DFT results

DFT-r2SCAN gives InS (Pnnm, no. 58) (-1.5% [100] uniaxial strain) an atomic volume of 24.6 A^3/atom. Experiment gives unstrained InS (Pnnm) a volume of 23.29 Å³/atom (diffraction).
DFT-PBEsol gives In2AlP2As (Cm, no. 8) a calculated lowest direct band-gap energy E_dir of 0.875 eV.
DFT (LDA) gives TaSnSe4 (P-3m1) (remark: doubtful: it includes the strain energy of another functional's geometry) a ΔEf of -0.52 eV atom⁻¹.
DD-r²SCANH gives rhombohedral LiNbO3 (R3c, no. 161) (shear strain of +6.75% between the [0001] and [11-20] directions) a calculated lowest direct band-gap energy E_dir of 5.620 eV. In the lab, unstrained LiNbO3 (R3c) shows a smallest direct gap of 4.12 eV (optical absorption).
DFT-PBEsol gives Ta2NbPO10 (Cm, no. 8) (keeping the Ta2NbVO10 lattice) a calculated lowest direct band-gap energy E_dir of 2.529 eV.
PET-OMat-S (machine-learned potential) predicts that CaWO4 (I41/a) has an isotropic shear modulus μ (Hill approximation) of 16.11 GPa, a polycrystalline Young's modulus (Hill) of 45.03 GPa, a C11 of 126.1 GPa, a C12 of 65.98 GPa, a C13 of 41.88 GPa and a C33 of 113.7 GPa. In experiments on it, the shear modulus is 37.4 GPa (scheelite, single crystal, 298 K, isotropic average), the Young's modulus is 96 GPa, the C11 is 146 GPa (tetragonal, single crystal, 298 K), the C12 is 62.6 GPa (tetragonal, single crystal, 298 K), the C13 is 56.2 GPa (at 300 K) and the C33 is 125 GPa (scheelite, single crystal, 298 K).
DFT-PBEsol predicts that MnGeS4 (C2/m, no. 12) has a net spin moment of 0.48 μB/atom.
DFT-HSE06 gives MgCd4Zn2Te7 (Imm2) (+2% uniaxial strain along [100], other dimensions held) a calculated lowest direct band-gap energy E_dir of 1.701 eV.
DFT-PBEsol predicts that Gd2Ni2In (P4/mbm) has a C13 of 73.39 GPa, a C33 of 110.4 GPa, a C44 of 50.59 GPa, a maximum local spin moment of 6.970 μ_B, a Poisson's ratio (Hill) of 0.315 and an isotropic aggregate VP of 3.835 km s⁻¹.
DFT-r2SCAN predicts that FeGaIn (Pmmm, no. 47) (AFM, alternating (010) planes) (remark: doubtful: it includes the strain energy of another functional's geometry) has a relative energy vs. the run started from ferromagnetic order of -62.35 meV per Fe atom.
DFT-r2SCAN predicts that InGaBi2 (I-42d, no. 122) (biaxially strained by +1.2% in the (001) plane) has a lattice strain Δd/d0 of the (001) planes of -1.298 %.
MACE-MPA-0 (machine-learned potential) predicts that La3Hg3Bi4 (I-43d, no. 220) (remark: without LO-TO splitting) has a highest-frequency Γ mode without LO–TO splitting of 116 1/cm.
HSE06+D3(BJ) gives Ga2AlN2Sb (P63mc) (at 0.5 GPa) a calculated band gap of 0.00 eV.
DFT-HSE06 gives Mg2CdSnSe4 (Pmm2, no. 25) (remark: doubtful: it includes the strain energy of another functional's geometry) a ΔEf of -0.90 eV atom⁻¹.
DFT-PBEsol gives C15 ZrFe2 (biaxially strained by -0.5% in the (001) plane) an atomic volume of 13.7 A^3/atom. Measurements on unstrained ZrFe2 (Fd-3m) find a volume of 14.83 Å³/atom (diffraction).
EV93 gives BiInSb2Te6 (Imm2, no. 44) (shear strain of +3.6% between the [001] and [010] directions) a DOS within ~0.2 eV of EF of 0.456 states/eV per atom.
TM gives K2TaAlO6 (P4/mmm, no. 123) (P4/mmm atomic arrangement with 33% mixed pairs) (remark: doubtful: it includes the strain energy of another functional's geometry) an energy relative to the Fm-3m ordering of 33.52 meV/atom.
DFT-r2SCAN predicts that CrGeO4 (P-421m, no. 113) has a DOS within ~0.4 eV of EF of 0.170 states/eV per atom, a spin polarization ratio near the Fermi energy of 99.37 % and a maximum local spin moment of 2.181 μ_B.
MACE-MPA-0 (machine-learned potential) predicts that Pd3InSn2 (P6/mmm, no. 191) (keeping the Ni3InSn2 lattice) has an isotropic shear modulus μ (Hill approximation) of 84.09 GPa, a polycrystalline Young's modulus (Hill) of 226.7 GPa, a C11 of 388.5 GPa, a C12 of 214.1 GPa, a C13 of 157.6 GPa and a C33 of 399.2 GPa.
DFT-PBEsol gives SnGeSi8 (Imm2, no. 44) (+1% [001] uniaxial strain) an atomic volume of 21.6 A^3/atom.
PBEsol+SOC predicts that C14H20CuF12N2O2 (P2/c, no. 13) has a net spin moment of 0.02 μB/atom.
DFT-PBEsol gives MgBeSi2P4 (I-4, no. 82) a lowest zone-center optical phonon frequency (negative if imaginary) of 130.5 1/cm.
vdW-DF2 gives Nb5CrMn4 (P4/mmm, no. 123) a net spin moment of 0.00 μB/atom.
DFT-HSE06 gives AlBN2 (P-6m2, no. 187) a calculated lowest direct band-gap energy E_dir of 3.733 eV.
DFT-PBEsol gives Eu2Rh2Al8SiGe3 (I4mm) (at 16 GPa) a DOS within ~0.4 eV of EF of 0.522 states/eV per atom and a maximum local spin moment of 6.489 μ_B.
DFT-HSE06 gives In7P2As3Sb2 (R3m, no. 160) (+1% [0001] uniaxial strain) a calculated band gap of 0.00 eV.
HSE06+D3 predicts that La2Te2S (R-3m, no. 166) has an electron band mass of 0.53 m0.
rev-vdW-DF2 predicts that BiSbSe2Te (R-3m, no. 166) has an atomic volume of 29.9 A^3/atom.
PET-OMat-S (machine-learned potential) predicts that CrAg3 (Pm-3m, no. 221) has an isotropic shear modulus μ (Hill approximation) of 29.38 GPa, a polycrystalline Young's modulus (Hill) of 78.51 GPa, a C11 of 104.6 GPa, a C12 of 67.64 GPa, a C44 of 40.11 GPa and a Poisson's ratio (Hill) of 0.336.
DFT (LDA) predicts that 4H-Ge (P63/mmc) (+3% uniaxial strain along [0001]) has an atomic volume of 23.1 A^3/atom. Experiment gives unstrained Ge (Fd-3m) a volume of 22.64 Å³/atom (298 K, diffraction).
DFT-PBEsol gives K4InBrCl4 (Cm, no. 8) a calculated lowest direct band-gap energy E_dir of 3.067 eV.
DFT-HSE06 predicts that SrZn2Sn2 (P21/m) has a calculated band gap of 0.00 eV.